DFT results

With DFT-r2SCAN, we obtain for TaVSi (space group P-62m, no. 189) an average volume per atom of 14.7 Å3/atom.

Calculations on norsethite-type barium manganese carbonate (space group R-3m, no. 166) with r²SCAN+U yield an average volume per atom of 12.9 Å3/atom.

Calculations on LiCuZnGa (space group F-43m, no. 216) with DFT-r2SCAN yield an average volume per atom of 13.0 Å3/atom.

With DFT-r2SCAN, we obtain for LuScS3 (space group Pnma) an average volume per atom of 20.7 Å3/atom.

With DFT-r2SCAN, we obtain for Lu2Tl3 (space group Fdd2, no. 43) an average volume per atom of 25.7 Å3/atom.

With DFT-r2SCAN, we obtain for TiFeCoSi (space group F-43m, no. 216) an average volume per atom of 11.6 Å3/atom.

With DFT-r2SCAN, we obtain for KMgSn (space group P4/nmm, no. 129) an average volume per atom of 33.3 Å3/atom.

Calculations on ZrCl2 (space group Pnma) with HSEsol yield an average volume per atom of 23.9 Å3/atom. As measured, ZrCl2 (R3m) has a volume of 21.33 Å³/atom (diffraction).

With r²SCAN+D4, we obtain for ZrI3 (space group R32) an average volume per atom of 37.8 Å3/atom. Experiment gives ZrI3 (P63/mcm) a volume of 37.78 Å³/atom (diffraction).

With DFT-r2SCAN, we obtain for Ba3Zr3O6N2 (space group P4/mmm, no. 123) an average volume per atom of 16.1 Å3/atom.

Calculations on Ni4BeB (space group P4/mcc, no. 124) with DFT-r2SCAN yield an average volume per atom of 8.9 Å3/atom.

Calculations on Ba2PdO2Br2 (space group I4/mmm, no. 139) with DFT-PBE yield an average volume per atom of 23.8 Å3/atom.

Calculations on Ca2RhO4 (space group Pbam) with DFT-r2SCAN yield an average volume per atom of 12.3 Å3/atom.

With DFT-r2SCAN, we obtain for CsRbCrO4 (space group P3m1) an average volume per atom of 20.6 Å3/atom.

With DFT-r2SCAN, we obtain for PrAuPb (space group P63/mmc) an average volume per atom of 26.8 Å3/atom.

With DFT-r2SCAN, we obtain for VFe4AlSi2 (space group P4/mmm, no. 123) an average volume per atom of 10.7 Å3/atom.

Calculations on Hf3NiIr2Al3 (space group P-62m, no. 189) with DFT-r2SCAN yield an average volume per atom of 16.4 Å3/atom.

Calculations on CrFe2SnGe2 (space group Cmmm, no. 65) with DFT-r2SCAN yield an average volume per atom of 15.9 Å3/atom.

Calculations on Na2CrF4 (space group P21/c, no. 14) with r²SCAN+rVV10 yield an average volume per atom of 12.4 Å3/atom. Experimentally, Na2CrF4 (P21/c) has a volume of 12.92 Å³/atom (diffraction).

With DFT-r2SCAN, we obtain for K2LiLaBi2 (space group P-4m2, no. 115) an average volume per atom of 38.7 Å3/atom.

With r²SCAN+rVV10, we obtain for CsFeCu3As2 (space group Pnma) an average volume per atom of 19.2 Å3/atom.

With r²SCAN+rVV10, we obtain for Fr2CsTe2 (space group R-3m, no. 166) an average volume per atom of 51.9 Å3/atom.

With DFT-HSE06, we obtain for NaSr2IO6 (space group P21/c, no. 14) an average volume per atom of 13.7 Å3/atom.

With DFT-r2SCAN, we obtain for ZnMnS2 (space group P-4m2) an average volume per atom of 20.4 Å3/atom.

With DFT-r2SCAN, we obtain for Ti3InC2 MAX phase an average volume per atom of 13.4 Å3/atom.

With r²SCAN+U, we obtain for NiMn7O12 (space group C2/c, no. 15) an average volume per atom of 10.4 Å3/atom.

Calculations on CaMnF5 (space group C2/c, no. 15) with DFT-PBE yield an average volume per atom of 15.8 Å3/atom. When CaMnF5 (P2/c) is measured, the volume is 14.28 Å³/atom (293 K, diffraction).

With r²SCAN+U, we obtain for Na2Mn4Cl11 (space group C2/m) an average volume per atom of 23.9 Å3/atom.

Calculations on UScTc2 (space group R-3m, no. 166) with DFT-r2SCAN yield an average volume per atom of 18.8 Å3/atom.

Calculations on PdCrS2 (space group R-3m, no. 166) with DFT-r2SCAN yield an average volume per atom of 17.5 Å3/atom.

With r²SCAN+U, we obtain for Mn3(CO3)F5 (space group P-62m) an average volume per atom of 11.5 Å3/atom.

Calculations on NaF·3H2O (space group Cm, no. 8) with r²SCAN+rVV10 yield an average volume per atom of 8.0 Å3/atom.